Simulation summary

ScLu2AlO6 in C2/m | GGA-PBEsol | formation energy per atom -3.44 eV atom⁻¹
Ti2Sn in P63/mmc, no. 194 | DFT-LDA | formation energy per atom -0.42 eV atom⁻¹
InGa6As7 in I-4m2, no. 119 | DFT-LDA (remark: doubtful: it includes the strain energy of another functional's geometry) | formation energy per atom -0.29 eV atom⁻¹
ZrTiGe in P-62m, no. 189 | HSE (remark: doubtful: it includes the strain energy of another functional's geometry) | formation energy per atom -0.85 eV atom⁻¹
AlB2-type zirconium boride | r²SCAN | formation energy per atom -1.07 eV atom⁻¹ [observed: formation enthalpy -78 kcal/mol (hexagonal)]
Y2Ga in I4/mcm, no. 140 | TM (remark: doubtful: it includes the strain energy of another functional's geometry) | formation energy per atom -0.45 eV atom⁻¹
FeNi2Cu in P4/mmm, no. 123 | r2SCAN+rVV10 | formation energy per atom -0.02 eV atom⁻¹
W3MoN4 in Pm, no. 6 | r2SCAN+SOC | formation energy per atom -0.13 eV atom⁻¹
Ga6N5P in P31m, no. 157 | HSE (remark: doubtful: it includes the strain energy of another functional's geometry) | formation energy per atom -0.43 eV atom⁻¹
Sn2PbZnSeTe3 in Amm2 | GGA-PBEsol | formation energy per atom -0.31 eV atom⁻¹
HfPtGe2 in P4/nmm, no. 129 | GGA-PBEsol | formation energy per atom -0.62 eV atom⁻¹
CaAuSi in P4/nmm, no. 129 | r²SCAN | formation energy per atom -0.50 eV atom⁻¹
Ta3NbN2 in P3m1 | WC (remark: doubtful: it includes the strain energy of another functional's geometry) | formation energy per atom -0.94 eV atom⁻¹
Cd4ZnSe5 in R-3m, no. 166 | MACE-MPA-0 (machine-learned potential) | formation energy per atom -0.47 eV atom⁻¹
Mg2Y in I4/mmm, no. 139 | MACE-MPA-0 (machine-learned potential) | formation energy per atom -0.06 eV atom⁻¹ [observed: Mg2Y (P63/mmc): formation enthalpy -36.01 kJ/mol (calorimetry)]
Cs2SnCl4I2 in I4/mmm, no. 139 | LAK | formation energy per atom -1.64 eV atom⁻¹
Mo3S4Se2 in Cm, no. 8 | r²SCAN (remark: doubtful: it includes the strain energy of another functional's geometry) | formation energy per atom -0.70 eV atom⁻¹
CaZn2PI3 in Pm, no. 6 | r²SCAN | formation energy per atom -1.00 eV atom⁻¹
TiNi2Si in Fm-3m | optB88-vdW | formation energy per atom -0.59 eV atom⁻¹
PbAl2S4 in I422, no. 97 | GGA-PBEsol | formation energy per atom -0.94 eV atom⁻¹
La2AsTe in P4/mmm, no. 123 | r²SCAN | formation energy per atom -1.84 eV atom⁻¹
MgYScPt2 in I-4m2, no. 119 | r²SCAN | formation energy per atom -1.03 eV atom⁻¹
Ca3NP in P63/mmc, no. 194 | r2SCAN+rVV10 | formation energy per atom -1.14 eV atom⁻¹
RaBi2O6 in P-31m, no. 162 | r²SCAN | formation energy per atom -1.47 eV atom⁻¹